First-principles data

compound, space group, case, functional, remark, ω_max(Γ) [1/cm], experiment
Sb2S3, #12, under biaxial strain of -3% in the (001) plane, r²SCAN+D3(BJ), without LO-TO splitting, 350, -
TiSiO4, #65, "(010) in-plane biaxial strain of +1.6%, no out-of-plane cell relaxation", PET-OMat-S (machine-learned potential), without LO-TO splitting, 803, -
ZnSnF6, #6, -, SevenNet-0+D3(BJ) (machine-learned potential), without LO-TO splitting, 593, -
sphalerite-type CdTe, -, -, DFT (PBEsol), without LO-TO splitting, 142, highest zone-centre phonon 141 cm⁻¹ (Raman scattering)
rock-salt AgCl, #225, -, DFT-LDA, without LO-TO splitting, 132, "highest zone-centre phonon 119 cm⁻¹ (25 K, far-infrared reflection)"
Ti5C2N3, R-3m, -, MACE-MPA-0 (machine-learned potential), without LO-TO splitting, 646, -
PbZnSeTe, #156, -, PET-OMAD-S (machine-learned potential), without LO-TO splitting, 202, -
NbMnCoAl, F-43m, -, WC, without LO-TO splitting, 339, -
TaRu2Ag, #225, -, SevenNet-l3i5 (machine-learned potential), without LO-TO splitting, 216, -
ordered In0.5Ga0.5S, #187, under biaxial strain of +4.5% in the (0001) plane, PBE+D3(BJ), without LO-TO splitting, 302, -
YScAlN3, Cm, -, PET-OMat-S (machine-learned potential), without LO-TO splitting, 679, -
trigonal Se, -, -, MS2, without LO-TO splitting, 249, "highest zone-centre phonon 236 cm⁻¹ (chain-structured selenium, powder, Raman spectroscopy)"
PbMgSeTe, #160, in the unit cell of PbCdSeTe, PET-OMat-S (machine-learned potential), without LO-TO splitting, 176, -
fluorite-type CoSi2, -, under biaxial strain of -0.8% in the (001) plane, MACE-MPA-0 (machine-learned potential), without LO-TO splitting, 323, -
WHfCAl, #160, -, DFT (PBE), without LO-TO splitting, 663, -
3R-WS2, R3m, +2.4% shear strain between [1-100] and [0001], GFN1-xTB (tight binding), without LO-TO splitting, 445, "WS2 (P63/mmc): highest zone-centre phonon 438 cm⁻¹ (at 300 K, by infrared reflectance, on a pressed pellet)"
HfTi2MoSi4, Pmm2, -, MACE-MPA-0 (machine-learned potential), without LO-TO splitting, 362, -
Mn6IrPt, #187, -, MACE-MPA-0 (machine-learned potential), without LO-TO splitting, 206, -
GaAl2AsSb2, #156, under biaxial strain of -2.25% in the (0001) plane, SevenNet-0 (machine-learned potential), without LO-TO splitting, 323, -
W2MoTiSi5, #8, -, PET-MAD-S 1.6 (machine-learned potential), without LO-TO splitting, 415, -
PbSnSe2, R-3m, -, MS2, without LO-TO splitting, 143, -
PbTiO3, Amm2, +1.5% biaxial strain in the (001) plane, SevenNet-l3i5 (machine-learned potential), without LO-TO splitting, 573, "unstrained PbTiO3 (tetragonal, P4mm): highest zone-centre phonon 794 cm⁻¹ (single crystal, A1(LO3) mode, Raman)"
BN, #42, -3% [001] uniaxial strain, DFT-LDA, without LO-TO splitting, 1497, "unstrained BN (hexagonal, AA' stacking, P63/mmc): highest zone-centre phonon 1367 cm⁻¹ (infrared spectroscopy)"
half-Heusler LiZnP, -, "(001) in-plane biaxial strain of +2%, no out-of-plane cell relaxation", DFT (PBEsol), without LO-TO splitting, 363, unstrained LiZnP (F-43m): highest zone-centre phonon 363 cm⁻¹ (Raman scattering)
SnBiSbTe4, -, sheet, PET-MAD-S 1.6 (machine-learned potential), without LO-TO splitting, 169, -
C15 CaAl2, -, P = 0.5 GPa, DFT (PBEsol), without LO-TO splitting, 366, -
InGaO3, R3c, +1.5% uniaxial strain along [0001], DFT (r2SCAN), without LO-TO splitting, 650, -
rock-salt LiCl, Fm-3m, +1% biaxial strain in the (110) plane, DFT (PBEsol), without LO-TO splitting, 205, "LiCl (Fm-3m): highest zone-centre phonon 201 cm⁻¹ (film, far-infrared transmission)"
sulvanite-type Cu3NbTe4, -, -, DFT (PBEsol), without LO-TO splitting, 261, -
hcp W, -, -, PW91, without LO-TO splitting, 207, -
ordered Si0.5Ge0.5, #187, -, DFT (r2SCAN), without LO-TO splitting, 471, "Si0.5Ge0.5 (diamond-type random alloy, Fd-3m): highest zone-centre phonon 490 cm⁻¹ (film, 300 K, Raman scattering)"
CdIn2SnO6, P-6m2, -, MACE-MPA-0 (machine-learned potential), without LO-TO splitting, 600, -